Simulation summary

orthorhombic In<sub>4</sub>NAs<sub>2</sub>Sb [Pmm2, #25], C substitutional on As (site 1 of 2), 25% C doping / DFT (LDA) / electronic DOS in a window of about ±0.4 eV centered on the Fermi energy: 0.217 states/eV per atom
tetragonal KIn<sub>4</sub> [I4/mmm, #139] / DFT-PBE / electronic DOS in a window of about ±0.4 eV centered on the Fermi energy: 0.360 states/eV per atom
tetragonal NaYAgIn (110) surface [P4mm, #99], 7.7-Å-thick slab / DFT-PBE / surface energy γ: 0.64 J m⁻²
tetragonal Cu<sub>2</sub>TlSe<sub>2</sub> [I4/mmm, #139] / DFT-r2SCAN / electronic DOS in a window of about ±0.2 eV centered on the Fermi energy: 0.464 states/eV per atom
tetragonal CaFe<sub>2</sub>PAs (100) surface [I4mm, #107], 7.8-Å-thick slab / DFT (LDA) (remark: doubtful) / WF: 4.44 eV
Bi2InSbTe6, neutral Bi vacancy (site 1 of 2) in a sheet, 20-atom cell / DFT-HSE06 / calculated width of the largest electronic gap close to E<sub>F</sub>: 0.753 eV / calculated energy separation between the highest filled and lowest empty states: 0.000 eV
hexagonal SnSSe [P6<sub>3</sub>mc, #186], two-dimensional structure, 1-layer / r²SCAN+D3(BJ) / cleavage energy: 0.29 J m⁻²
monoclinic IrNi<sub>3</sub>GeSi<sub>3</sub> [Pm, #6] / SevenNet-0 (machine-learned potential) (remark: doubtful: it relaxed to a cell whose proportions differ from the given one's by over 8%) / ΔH<sub>f</sub>: -0.51 eV/atom
monoclinic ordered GaP<sub>0.4</sub>As<sub>0.4</sub>Sb<sub>0.2</sub> (010) surface [Cm, #8], 8.0-Å-thick slab / DFT-PBEsol / calculated direct band gap: 1.093 eV
hexagonal CoAg<sub>2</sub>Sn<sub>2</sub> [P-6m2, #187] / DFT-PBEsol / single-crystal elastic constant C33: 202.4 GPa / single-crystal elastic constant C44: 42.95 GPa / Poisson's ratio (Hill): 0.316 / polycrystalline longitudinal elastic wave velocity v<sub>l</sub>: 4.332 km s⁻¹ / polycrystalline transverse sound velocity: 2.246 km s⁻¹ / Debye temperature from elastic constants: 284.0 K
tetragonal ordered HfGe<sub>0.5</sub>Si<sub>0.5</sub>O<sub>4</sub> [I-4, #82], neutral Hf monovacancy (site 2 of 2), 24-atom host supercell / DFT-r2SCAN / M<sub>tot</sub> per cell: 4 μ_B / highest spin moment of any atom: 0.786 μ_B
tetragonal PbSi<sub>4</sub>C<sub>5</sub> [I-4, #82], neutral Si self-interstitial, 30-atom host supercell / GFN1-xTB (tight binding) (remark: doubtful) / calculated width of the largest electronic gap close to E<sub>F</sub>: 0.424 eV
tetragonal ordered AlSb<sub>0.5</sub>As<sub>0.5</sub> [P-4m2, #115], neutral antisite Sb on the As sublattice, relative to the pure elements, supercell of 32 atoms / DFT-PBEsol / defect formation energy: 0.57 eV
MgCd2Hg3Te6 [P3m1], neutral Te vacancy (next to 3 Hg and 1 Mg), 36-atom cell, from the pure elements / PET-MAD-S 1.6 (machine-learned potential) / defect formation energy: 1.66 eV
tetragonal PtAu (110) surface [P4/mmm, #123], 10.1-Å-thick slab / DFT-PBE (remark: doubtful: the k-mesh, or the interpolation on it, may be too coarse) / electronic DOS in a window of about ±0.2 eV centered on the Fermi energy: 0.892 states/eV per atom
rhombohedral Sb<sub>2</sub>SeTe<sub>2</sub> [R3m, #160], two-dimensional structure, thickness of 3 layers / DFT-HSE06 / calculated direct band gap: 0.246 eV [experiment: bulk Sb2SeTe2 (alloy, R-3m): band gap 0.24 eV (300 K, infrared transmission)]
orthorhombic YSc<sub>3</sub>Al<sub>2</sub>N<sub>6</sub> [Pmm2, #25] / PET-OMat-S (machine-learned potential) / ΔH<sub>f</sub>: -1.54 eV/atom
rutile titanium dioxide (110) surface, 9.7-Å-thick slab / DFT-PBEsol / surface energy γ: 0.85 J m⁻² [experiment: TiO2 (rutile, P42/mnm): mean surface energy 2.2 J/m² (surface enthalpy)]
orthorhombic silica (SiO<sub>2</sub>) [Pna2<sub>1</sub>, #33], (100) slab, 10.2-Å-thick slab / RPBE (remark: doubtful: it includes the strain energy of another functional's geometry) / surface energy γ: 1.81 J m⁻² [experiment: SiO2 (amorphous): mean surface energy 0.259 J/m² (296 K, surface enthalpy, dried precipitated silica gel, heat of solution calorimetry)]
trigonal platinum ditelluride (PtTe<sub>2</sub>) [P-3m1, #164], (10-10) slab, 7.0-Å-thick slab / r²SCAN+SOC / electronic DOS in a window of about ±0.2 eV centered on the Fermi energy: 0.171 states/eV per atom
rhombohedral Zr<sub>3</sub>N<sub>2</sub> (0001) surface [R-3c, #167], 5.2-Å-thick slab / DFT-PBE / surface energy γ: 2.31 J m⁻²
α-LiAlO2 [R-3m], N substituting for O, under -0.75% of biaxial strain in the (0001) plane ({111} on the underlying cubic axes), 1 in 14 / PBEsol+D3(BJ) / M<sub>tot</sub> per cell: 1 μ_B / highest spin moment of any atom: 0.656 μ_B
ordered HfSe<sub>1.25</sub>S<sub>0.75</sub>, two-dimensional structure / MACE-MPA-0+D3(BJ) (machine-learned potential) (remark: doubtful: the cell and its end members may not have kept one structure) / mixing energy relative to isostructural HfS<sub>2</sub> and HfSe<sub>2</sub> sheets: 2.996 meV per atom
trigonal Ga<sub>2</sub>AlAsSb<sub>2</sub> [P3m1, #156] / DFT-PBE (remark: doubtful: it includes the strain energy of another functional's geometry) / ΔH<sub>f</sub>: -0.21 eV/atom